PbSi5N8 (R-3m, rhombohedral), biaxial ε_∥ = +0.75%, (0001) plane | GFN1-xTB (tight binding) | calculated smallest direct gap 1.748 eV
ordered Hf0.5Ti0.5S2 (P-3m1, trigonal) | optB88-vdW | lowest optical phonon at the zone centre (negative if imaginary) -59.78 cm⁻¹
MoFe2Al (Fm-3m, cubic) | SevenNet-l3i5 (machine-learned potential) | longitudinal speed of sound in a polycrystal 6.250 km/s | transverse speed of sound in a polycrystal 2.619 km/s | elastic Debye temperature 379.6 K
LaKO2 (P63/mmc), at 1.5 GPa | DFT-r2SCAN | volume 21.7 Å³ per atom; vs experiment: LaKO2 (R-3m) at ambient pressure: volume 18.49 Å³/atom (diffraction)
Ga2AlAs3 (Cm, monoclinic) | HSE06@PBE | calculated band gap 1.23 eV
NbMoW2S4Se4 (P-6m2) | GFN1-xTB (tight binding) | density of states within about 0.4 eV of the Fermi level 0.309 states/eV per atom | shear modulus (Hill average) 27.22 GPa | Young's modulus (Hill average) 70.38 GPa | elastic constant C11 160.0 GPa | elastic constant C12 30.09 GPa | elastic constant C13 11.97 GPa
B2 HfCo | DFT-PBE (remark: not the ground state) | density of states within about 0.2 eV of the Fermi level 0.809 states/eV per atom | mean Fermi velocity 3.829 10⁵ m/s | spin polarisation near the Fermi level 7.17 % | largest spin moment on one atom 0.922 μB
2H-CuGaO2 | DFT-PBE | volume 11.4 Å³ per atom; vs experiment: CuGaO2 (R-3m): volume 11.32 Å³/atom (diffraction)
Hf2SSeTe2 (P3m1, trigonal), P3m1 atomic arrangement with 20% mixed pairs | r²SCAN+rVV10 | density of states within about 0.4 eV of the Fermi level 0.162 states/eV per atom
4H-Ge, biaxial ε_∥ = +1.5%, (0001) plane | Tersoff (force field) (remark: without LO-TO splitting) | highest zone-center phonon 325 cm⁻¹; vs experiment: unstrained Ge (diamond, Fd-3m): highest zone-centre phonon 300.7 cm⁻¹ (single crystal, 298 K, Raman scattering)
KCoF3 (P4/mmm, tetragonal), uniaxially strained by -0.8% along [110] | DFT-PBEsol | mean transverse strain 0.265 %
ordered Hg0.5Zn0.5Se (P3m1, trigonal), shear strain of +1.5% between the [11-20] and [1-100] directions | Stillinger-Weber (force field) | lowest optical phonon at the zone centre (negative if imaginary) 56.14 cm⁻¹
Pb2SSe (Fd-3m) | GLLB-SC | electron effective mass 0.18 electron masses
rock-salt LaS | PET-OMat-S (machine-learned potential) (remark: without LO-TO splitting) | highest zone-center phonon 251 cm⁻¹
YbSi (Cmcm, orthorhombic), uniaxially strained by -0.8% along [100] | DFT-r2SCAN | lattice constant a 4.457 Å | lattice constant b 10.56 Å | lattice constant c 3.874 Å | density 7.326 g/cm³ | mean distance to the nearest neighbour 2.734 Å | shortest distance from Si to its first shell of neighbours 2.425 Å; vs experiment: YbSi (Cmcm): a = 4.19, c = 3.77 Å (on the paper's own axes); unstrained YbSi (Cmcm): density 8.169 g/cm³ (X-ray)
RhGe (Pnma), +1.6% uniaxial strain along [100] | DFT-r2SCAN | density of states within about 0.2 eV of the Fermi level 0.435 states/eV per atom | energy relative to the unstrained cell 2.420 meV/atom | uniaxial stress, positive in tension 3.221 GPa
V3GeN (Cmcm, orthorhombic), 5 GPa | DFT-PBEsol | density of states within about 0.2 eV of the Fermi level 0.734 states/eV per atom
ordered In1.5Ga0.5O3 (R3, rhombohedral) | revPBE (remark: doubtful: it includes the strain energy of another functional's geometry) | formation energy -1.44 eV per atom
BaCaMn2Bi4 (P4mm), -1% biaxial strain in the (100) plane | DFT-PBE (remark: not the ground state) | magnetic moment 0.98 μB per atom
MnFeAs (P4/nmm, tetragonal) | DFT (LDA) | calculated band gap 0.00 eV
monoclinic Na2CO3, (001)-plane biaxial strain: +3%, cell clamped out of plane | DFT-PBEsol | energy relative to the unstrained cell 8.493 meV/atom | mean in-plane stress, positive in tension 3.667 GPa
LiInSe2 (Pna21), -3% biaxial strain in the (010) plane | DFT-PBEsol | electron effective mass 0.21 electron masses
SnGe2O6 (C222, orthorhombic) | rigid-ion Morse (force field) | volume 19.2 Å³ per atom
zinc-blende GaN, biaxial ε_∥ = +0.75%, (001) plane | GFN1-xTB (tight binding) | energy relative to the unstrained cell 0.678 meV/atom | mean in-plane stress, positive in tension 1.105 GPa
BaPbZr2O6 (Pmm2) | DFT-PBE | volume 15.1 Å³ per atom
RuCo2NiSi8 (Pmmm, orthorhombic), shear strain of +1.2% between the [010] and [100] directions | GFN1-xTB (tight binding) (remark: doubtful: it relaxed to a cell whose proportions differ from the given one's by over 8%) | energy relative to the unstrained cell 0.292 meV/atom | shear stress 0.521 GPa
Tl2Cu2SnS4 (Ibam), -1.2% biaxial strain in the (100) plane | PET-OMat-S (machine-learned potential) | energy relative to the unstrained cell 0.647 meV/atom | mean in-plane stress, positive in tension -0.379 GPa
TaGeSi (I4mm, tetragonal), biaxial ε_∥ = +0.75%, (001) plane | DFT-PBE | volume 15.8 Å³ per atom
ZnBi2Te4, 2D slab, ε_biax = +1.2% in plane | DFT-PBE | electron affinity 4.49 eV
CdI2-type MgBr2 (P-3m1, trigonal), biaxial ε_∥ = -0.5%, (0001) plane | PBE+D3(BJ) | volume 26.1 Å³ per atom
ZnSiN2 (P-6m2), at 3 GPa | rev-vdW-DF2 | density of states within about 0.2 eV of the Fermi level 0.399 states/eV per atom | mean Fermi velocity 3.526 10⁵ m/s
Sc3GaN4 (C2/m) | DFT-PBEsol | volume 10.8 Å³ per atom